Calculated properties

We ran DFT (PBEsol) on PbCd2SSe2 [Imm2] and found that its computed minimum direct energy gap is 1.000 eV.
When Zr3Rh2PdAlIn2 [Amm2] (+2% biaxial strain in the (001) plane, other dimensions held) is calculated with BEEF-vdW, the density of states N(E) averaged over approximately EF ± 0.2 eV is 0.576 states/eV per atom.
When Be3HgS4 [P-43m] is calculated with r2SCAN meta-GGA, the hole effective mass (harmonic mean over directions) is 0.534 m_e, the arithmetic mean of the Voigt and Reuss shear moduli is 40.96 GPa, the aggregate Young's modulus Y (VRH) is 106.1 GPa, the elastic tensor component C11 is 128.4 GPa and the elastic tensor component C12 is 65.15 GPa.
We ran r2SCAN meta-GGA on Ga6AlP3As4 [Imm2] and found that its V/N is 22 Å³/atom.
We ran DFT (PBEsol) on Cd3GeS3Te [Amm2] (-1.5% biaxial strain in the (001) plane) and found that its electron band mass is 0.32 m_e.
When Nb5Mo4Co [P4/mmm] is calculated with DFT-LDA, the density of states N(E) averaged over approximately EF ± 0.2 eV is 0.796 states/eV per atom.
We ran vdW-DF-cx on RuWO4 [I41md] (remark: doubtful: it includes the strain energy of another functional's geometry) and found that its formation energy is -1.7 eV atom⁻¹.
We ran DFT (PBEsol) on Pb2ScBiO6 [R-3] (+1.5% uniaxial strain along [0001], other dimensions held) (remark: doubtful) and found that its hole effective mass (harmonic mean over directions) is 1.569 m_e.
When SiSn [P4122] is calculated with B1WC, the computed minimum direct energy gap is 0.650 eV.
We ran HSE12 on LiNbIrTl [F-43m] and found that its computed band gap is 1.6 eV.
We ran HSE06 hybrid DFT on Sc3Hf2N4 [R-3m] (+0.5% strain applied along the [0001] axis) and found that its computed band gap is 0.0 eV.
We ran SCAN+rVV10 on magnesium tetraboride [Pnma] (+2.4% biaxial strain parallel to (100), zero out-of-plane strain) and found that its electron band mass is 0.44 m_e.
Experimentally, unstrained TlCl (Pm-3m) has an electronic permittivity of 4.76 (293 K). Experimentally, unstrained TlCl (cubic, Pm-3m) has a refractive index of 2.247 (at 589 nm). We ran GAM on rocksalt thallium(I) chloride [Fm-3m] (under biaxial strain of -1% in the (110) plane) and found that its minimum optical phonon frequency ω_min at the Γ point (imaginary modes negative) is 65.01 cm-1, its direction-averaged optical dielectric constant is 3.806 and its polarization-averaged long-wavelength refractive index is 1.951.
When CaCoSb2 [P4/nmm] (at 2 GPa) is calculated with HSE06 hybrid DFT, the density of states N(E) averaged over approximately EF ± 0.2 eV is 0.241 states/eV per atom, the spin polarisation near the Fermi level is 32.38 % and the largest on-site spin moment is 1.783 μB.
When Pd2NiSi2 [P3m1] is calculated with MACE-MPA-0 (machine-learned potential), the formation energy is -0.1 eV atom⁻¹.
When Al3S2 [R-3m] is calculated with BEEF-vdW, the formation energy is -0.4 eV atom⁻¹.
When Be4HgTe5 [I-4m2] is calculated with DFT (PBEsol), the formation energy is -0.3 eV atom⁻¹.
We ran HSE06 hybrid DFT on GdWO4 [Cmmm] and found that its largest on-site spin moment is 6.843 μB.
When zinc peroxide [Pa-3] (+2% strain applied along the [110] axis) is calculated with DFT (PBEsol), the reflectivity R(λ = 589 nm) is 13.99 %, the refractive index at 589 nm is 2.195, the optical extinction coefficient at a wavelength of 589 nm is 0.000, the refractive index at 193 nm is 2.141 and the optical extinction coefficient at a wavelength of 193 nm is 0.565.
When La4GeAsTe2 [P2/m] (under biaxial strain of -1% in the (010) plane) is calculated with DFT (PBEsol), the density of states N(E) averaged over approximately EF ± 0.2 eV is 0.331 states/eV per atom, the E_strain is 2.346 meV atom⁻¹ and the half-trace of the in-plane stress tensor (compression negative) is -1.223 GPa.
When TaVAl6 [Cmmm] (+2% biaxial strain in the (010) plane) is calculated with SCAN+rVV10, the density of states N(E) averaged over approximately EF ± 0.4 eV is 0.212 states/eV per atom.
When La2FeAlO6 [P4/mmm] is calculated with HSE06 hybrid DFT, the computed band gap is 2.4 eV.
When Y4AlS3 [I4/mmm] is calculated with HSEsol, the bulk modulus B is 85 GPa.
We ran HSEsol on Ta3Mn8Mg [P3m1] (keeping the Ta3Mn8Zn lattice) and found that its net magnetic moment μ is 0.9 μB per atom.
When NbSn [Pm-3m] is calculated with r²SCAN+rVV10 (remark: doubtful: it includes the strain energy of another functional's geometry), the formation energy is 0.1 eV atom⁻¹.
When Co2Pt [P-3m1] (under biaxial strain of +2% in the (0001) plane) is calculated with DFT (PBEsol), the ε⊥ (normal to the (0001) plane) is -1.347 %.
We ran r2SCAN meta-GGA on Cu5AgP [P4/mmm] and found that its density of states N(E) averaged over approximately EF ± 0.2 eV is 0.315 states/eV per atom.
When AgAlP2SeS5 [P1] is calculated with r2SCAN meta-GGA, the electron band mass is 0.39 m_e.
When Cs2HgF6 [Fm-3m] is calculated with PET-MAD-S 1.6 (machine-learned potential), the bulk modulus B is 16 GPa.
When InCuFe2S4 [I-42m] (under biaxial strain of +1.5% in the (001) plane) is calculated with DFT (PBEsol), the ε⊥ (normal to the (001) plane) is -2.214 %.
When Ta2Nb2VC5 [R3m] (under biaxial strain of +0.75% in the (0001) plane) is calculated with r2SCAN meta-GGA, the density of states N(E) averaged over approximately EF ± 0.2 eV is 0.372 states/eV per atom and the half-trace of the in-plane stress tensor (compression negative) is 4.288 GPa.
When Ga3AlNAs3 [P3m1] is calculated with GFN1-xTB (tight binding), the arithmetic mean of the Voigt and Reuss shear moduli is 27.29 GPa, the aggregate Young's modulus Y (VRH) is 71.97 GPa, the elastic tensor component C11 is 108.1 GPa, the elastic tensor component C12 is 52.01 GPa, the elastic tensor component C13 is 37.75 GPa and the elastic tensor component C33 is 124.2 GPa.